First-principles data

crystal; symmetry; case; theory; remark; calculated bandgap energy [eV]; experiment
Al5BN6; P-62m; -; r²SCAN+rVV10; -; 2.80; -
baddeleyite-type NbNO; P21/c; -; DFT (LDA); -; 1.55; NbNO (P21/c): band gap 2.1 eV (film)
Cd3Se2Te(110) surface; Cmc21; 8.7 Å thick layer; HSE06@PBE; -; 2.20; -
CaSiGe; R3m; (11-20) surface, 9.7 Å film; r²SCAN+D3(BJ); doubtful: the gap is so narrow that the bands may be crossed or inverted; 0.09; -
ordered In0.5Ga0.5N(11-20) surface; P3m1; 6.7 Å thick layer; HSE06@PBE; -; 1.79; In0.5Ga0.5N (alloy, wurtzite, P63mc): band gap 1.75 eV (film, 295 K, optical absorption)
B2Nb2S7O; Cm; -; PBE0@PBE; -; 1.72; -
Hf2NbN3(001) surface; Cmcm; 8.9 Å thick layer; DFT (LDA); -; 0.00; -
In4Te3S3; P1; -; DFT (PBE); -; 0.93; -
PtAgPb; Imma; -; DFT (PBEsol); -; 0.00; -
AgHF2(11-20) surface; R-3m; 3.7 Å thick layer; HSE03; -; 4.13; -
InAl2N3(11-20) surface; P3m1; 6.5 Å thick layer; HSE06@PBE; -; 2.25; -
Ti2CN(110) surface; P4/mmm; 6.4 Å thick layer; PW91; -; 0.00; -